Computed values

Within ωB97X, C<sub>4</sub>H<sub>12</sub>F<sub>4</sub>O<sub>2</sub>Se<sub>2</sub>Sn<sub>2</sub> [P-1, #2] (+2.4% uniaxial strain along [100]) is found to have a calculated band gap of 9.22 eV. Within r²SCAN, cupric oxide [Cmce, #64] (+1% uniaxial strain along [100]) is found to have a volume of 10.3 Å³/atom. Experimentally, unstrained CuO (C2/c) has a volume of 10.13 Å³/atom (diffraction). Within GGA-PBEsol, CoPb8 [P-62m] is found to have a density of states within about 0.2 eV of the Fermi level of 0.561 states/eV per atom. Fe<sub>4</sub>PtMn<sub>3</sub> [C2/m, #12] was studied in GGA-PBEsol (remark: doubtful), where its density equals 10.83 g/cm³, its mean distance to the nearest neighbour equals 2.427 Å, its lattice constant a equals 8.011 Å, its lattice constant b equals 3.515 Å, its lattice constant c equals 7.066 Å and its β of the conventional cell equals 116.0 °. Within HISS, Sc<sub>4</sub>AgNi<sub>2</sub>Hg [R-3m, #166] is found to have a volume of 18.3 Å³/atom. Pd<sub>9</sub>Ni<sub>2</sub>Au [P4/mmm, #123] was studied in GGA-PBEsol, where its calculated band gap equals 0.00 eV. BaCa<sub>2</sub>Zn<sub>2</sub>MgCd [R3m, #160] was studied in GGA-PBEsol, where its formation energy equals -0.12 eV/atom. molybdenum (+2.4% uniaxial strain along [001], other dimensions held) was studied in AM05, where its density of states within about 0.2 eV of the Fermi level equals 0.625 states/eV per atom, its mean Fermi velocity equals 7.843 10⁵ m/s and its uniaxial stress, positive in tension equals 11.32 GPa. Ti<sub>3</sub>Co<sub>2</sub>Cu<sub>3</sub> [P-62m, #189] was studied in MS1, where its density of states within about 0.2 eV of the Fermi level equals 0.540 states/eV per atom. ordered VSe<sub>1.75</sub>S<sub>0.25</sub> [P3m1, #156] (spins ferromagnetic) was studied in rVV10, where its volume equals 20.5 Å³/atom. Within MACE-MPA-0 (machine-learned potential), Nb<sub>2</sub>MnFeIr<sub>2</sub>Al<sub>2</sub> [P-4m2, #115] (-0.75% biaxial strain in the (001) plane) is found to have an energy relative to the unstrained cell of 0.733 meV/atom and a mean in-plane stress, positive in tension of -1.077 GPa. Within HSE, ZrTi<sub>2</sub>Pt<sub>3</sub>Si<sub>3</sub> [P3m1, #156] (+1% biaxial strain in the (0001) plane) is found to have a lattice constant a of 4.229 Å, a lattice constant c of 10.22 Å, a density of 8.985 g/cm³, a mean distance to the nearest neighbour of 2.527 Å, a shortest distance from Ti to its first shell of neighbours of 2.503 Å and a longest distance from Ti to its first shell of neighbours of 2.577 Å. orthorhombic ZnGeN2 [Pna21] was studied in WC, where its hole mass (harmonic mean over directions) equals 0.489 m_e. Within HSE, LuVNO [P4/mmm, #123] (+4.5% biaxial strain in the (001) plane, other dimensions held) is found to have a largest spin moment on one atom of 2.541 μB, an energy relative to the unstrained cell of 60.30 meV/atom and a mean in-plane stress, positive in tension of 15.76 GPa. BaSrRhH5 [Imm2] was studied in MS2, where its hole mass (harmonic mean over directions) equals 1.921 m_e. Mn<sub>3</sub>FePt<sub>4</sub> [P4/mmm, #123] was studied in TASK (remark: not the ground state), where its density of states within about 0.2 eV of the Fermi level equals 0.351 states/eV per atom, its spin polarisation near the Fermi level equals -38.21 % and its largest spin moment on one atom equals 4.196 μB. Within GGA-PBEsol, ordered Al<sub>1.5</sub>Ga<sub>0.5</sub>Se<sub>3</sub> [Cm, #8] (-1.5% biaxial strain in the (001) plane) is found to have a volume of 26.7 Å³/atom. Within GGA-PBEsol, B20 CrGe [P213] (-2% biaxial strain in the (001) plane) is found to have a density of states within about 0.2 eV of the Fermi level of 0.958 states/eV per atom, a spin polarisation near the Fermi level of 26.95 %, a largest spin moment on one atom of 0.715 μB, an energy relative to the unstrained cell of 12.34 meV/atom and a mean in-plane stress, positive in tension of -7.617 GPa. Within AM05, MgBeCd2Te4 [P3m1] (on the lattice of MgBeZn2Te4) is found to have a hole mass (harmonic mean over directions) of 0.341 m_e. Ru<sub>4</sub>Co<sub>2</sub>PdNi [Amm2, #38] was studied in HSE, where its density of states within about 0.2 eV of the Fermi level equals 0.522 states/eV per atom, its spin polarisation near the Fermi level equals 23.87 % and its largest spin moment on one atom equals 2.160 μB. MnIr<sub>8</sub> [I4/mmm, #139] was studied in r²SCAN, where its transverse speed of sound in a polycrystal equals 3.179 km/s and its elastic Debye temperature equals 434.5 K. Within GGA-PBEsol, Cu<sub>4</sub>CdSnS<sub>6</sub> [P2/m, #10] is found to have an elastic Debye temperature of 326.3 K. AlB2-type plutonium diboride [P6/mmm, #191] (+2% uniaxial strain along [0001]) was studied in PBEsol+SOC (remark: not the ground state), where its calculated band gap equals 0.00 eV. Within DFT-LDA, CsKIn<sub>2</sub>F<sub>6</sub> [R3, #146] is found to have a hole mass (harmonic mean over directions) of 1.671 m_e.